compound; symmetry; functional; average volume per atom [Å³/atom]; measured
La6Co2N; C2/m; DFT (PBEsol); 27.5; -
hexagonal Al1 Ga1 N2 Ti4; No. 187; DFT (PBEsol); 12.8; -
tetragonal Hf3 Pd4 Ti4 Zr1; No. 107; r2SCAN meta-GGA; 17.7; -
In3AlGa2N5As; Cm; r2SCAN meta-GGA; 14.9; -
In2AlP2Sb; Cm; PET-OMAD-S (machine-learned potential); 26.3; -
Mg4ZnGa; P4/mmm; r2SCAN meta-GGA; 19.6; -
orthorhombic Au2 Ge1 S4 Zn1; No. 31; DFT (PBEsol); 20.8; -
orthorhombic Ca3 O1 Si1; No. 62; MACE-MPA-0 (machine-learned potential); 21.5; volume 20.98 Å³/atom (diffraction)
δ-TiCu; -; r2SCAN meta-GGA; 14.1; volume 14.08 Å³/atom (diffraction)
monoclinic C3 La5 Se3 Y1; No. 8; vdW-DF3-opt1; 23.4; -
CsRbK2Pd2Te4; C2; r2SCAN meta-GGA; 35.3; -
monoclinic Ag1 Bi2 F1 O3; No. 11; r2SCAN+D4; 16.2; -
monoclinic Ag2 Ga1 S3; No. 9; PET-OMat-S (machine-learned potential); 22.5; -
orthorhombic Ag2 Au3 Cu1 In4 Sn2; No. 42; DFT-LDA; 21.1; -
Ba2Sr3Pd; Immm; r2SCAN meta-GGA; 51.1; -
tetragonal Mo1 Ti2; No. 139; DFT (PBEsol); 15.9; -
Ba3IrC3N3; P63/m; DFT (PBEsol); 20.9; -
monoclinic Br4 Cs1 In2 Rb1; No. 5; DFT (PBEsol); 39.0; -
monoclinic ordered ScAs0.5Sb0.5; No. 12; DFT (PBEsol); 22.0; -
chalcopyrite AgAlS2; I-42d; rSCAN; 21.2; volume 20.80 Å³/atom (diffraction)
Pt3Ga; I4/mcm; MACE-MPA-0 (machine-learned potential); 15.3; Pt3Ga (P4/mbm): volume 14.76 Å³/atom (diffraction)
triclinic As3 Fe2 Ge5 P5 Si3; No. 1; PET-OMat-S (machine-learned potential); 17.9; -
rhombohedral ordered Ir3Te0.5S1.5; No. 146; DFT (PBEsol); 16.7; -
orthorhombic Hf1 Sb1 Ti2; No. 63; PET-MAD-S 1.6 (machine-learned potential); 19.5; -
orthorhombic Cd1 In1 Sn2 Sr4; No. 25; DFT (PBEsol); 34.2; -
Y4HfN5; I4/m; PET-OMAD-S (machine-learned potential); 13.5; -
rhombohedral B1 Ga4 P5; No. 160; PET-OMat-S (machine-learned potential); 19.0; -
ZnCoTe2O6; P21/c; N12; 11.7; -
cubic Cl6 Fr2 Te1; No. 225; HSE06 hybrid DFT; 35.7; -
CaBi2O4; C2/m; r2SCAN meta-GGA; 17.4; -
orthorhombic Pt6 Zn5 Zr1; No. 65; r2SCAN meta-GGA; 14.9; -
stannite-type CZGeSe; -; DFT (PBEsol); 21.5; volume 21.73 Å³/atom (diffraction)